Computed values

compound & space group & case & method & remark & result & experiment \\
\hline
zinc-blende MgSe & F4̄3m & (111)-plane biaxial strain: -2.4% & HSE06 & - & calculated smallest direct gap 3.657 eV & unstrained MgSe (zincblende, F-43m): band gap 4.0 eV \\
In₃AlGa₂P₆ & C2/m & - & PBEsol & - & density 5.268 g/cm³; mean distance to the nearest neighbour 2.582 Å; lattice constant a 6.453 Å; lattice constant b 11.17 Å; lattice constant c 6.455 Å; β of the conventional cell 109.3 ° & - \\
rutile GeO₂ & - & under uniaxial strain of +1.6% in the [001] direction & revPBE0 & - & calculated band gap 4.29 eV & unstrained GeO2 (rutile, P42/mnm): band gap 4.68 eV \\
In₃BN₂P₂ & P4̄m2 & (001)-plane biaxial strain: -1.5% & PBEsol & - & lowest optical phonon at the zone centre (negative if imaginary) 64.59 cm⁻¹ & - \\
Ni2PdO4 & Cmmm & - & r²SCAN+rVV10 & not the ground state & calculated band gap 0.68 eV & - \\
MgY2ScC & P4/mmm & - & PBEsol & - & formation energy -0.28 eV/atom & - \\
Na2HfSeO6 & R-3 & - & HISS+SOC & - & elastic Debye temperature 590.6 K & - \\
Ba₂Pd₂SiGe₅ & Amm2 & - & PET-OMat-S (machine-learned potential) & - & formation energy -0.54 eV/atom & - \\
NaLiCd₃O₄ & Cm & - & r²SCAN & doubtful & hole mass (harmonic mean over directions) 0.844 m_e & - \\
ZrSe & P6₃/mmc & - & PBEsol & - & formation energy -1.42 eV/atom & - \\
Ge5SSe2Te2 & R3m & - & rMGGAC & - & calculated smallest direct gap 0.726 eV & - \\
YNi₂Si₂ & I4/mmm & - & r²SCAN & without LO-TO splitting & highest zone-center phonon frequency 387 cm-1 & - \\
BaSrBiVO₆ & R3 & same cell size and shape as BaSrBiSbO₆ & HSE06 & without LO-TO splitting & highest zone-center phonon frequency 812 cm-1 & - \\
Zr₂InN & P6₃/mmc & under uniaxial strain of -0.75% in the [0001] direction & BEEF-vdW & - & density of states within about 0.2 eV of the Fermi level 0.434 states/eV per atom; energy relative to the unstrained cell 0.531 meV/atom; uniaxial stress, positive in tension -1.199 GPa & - \\
MgCdCu₄O₆ & Pmm2 & - & MACE-MPA-0 (machine-learned potential) & - & shear modulus (Hill average) 33.50 GPa; Young's modulus (Hill average) 87.63 GPa; highest zone-centre vibration of the computed cell 511.1 cm⁻¹; energy of mixing from MgCu2O3 and CdCu2O3 in the Pmmn structure 7.585 meV/atom; Poisson's ratio (Hill average) 0.308; longitudinal speed of sound in a polycrystal 4.508 km/s & - \\
MoN & P6₃/mmc & - & r²SCAN & - & lowest optical phonon at the zone centre (negative if imaginary) 113.1 cm⁻¹ & - \\
HfO₂ & P4₂/nmc & - & r²SCAN & - & volume 10.9 Å³/atom & HfO2 (P21/c): volume 11.53 Å³/atom (diffraction) \\
RbNaAuBi & Ama2 & - & HSE06 & - & bulk modulus 17 GPa & - \\
BaHfSb₂ & R3̄m & same cell size and shape as BaHfAs₂ & r²SCAN & - & density of states within about 0.2 eV of the Fermi level 0.190 states/eV per atom; mean Fermi velocity 7.168 10⁵ m/s & - \\
Mg2Hg2SeTe3 & P-4m2 & - & PBEsol & - & mean electron effective mass 0.06 m_e & - \\
NiSnF₆ & R3̄ & under uniaxial strain of -3% in the [0001] direction & LDA & - & largest spin moment on one atom 1.676 μB; energy relative to the unstrained cell 2.061 meV/atom; uniaxial stress, positive in tension -1.777 GPa & - \\
MoZn₃Ga₃ & R3̄m & - & r²SCAN+SOC & - & formation energy -0.06 eV/atom & - \\
ScAgPdIn & F4̄3m & - & r²SCAN+rVV10 & - & formation energy -0.62 eV/atom & - \\
Ag₄Pt₂GaGe & P6̄m2 & same cell size and shape as Mg₄Pt₂GaGe & WC & - & density of states within about 0.2 eV of the Fermi level 0.417 states/eV per atom & - \\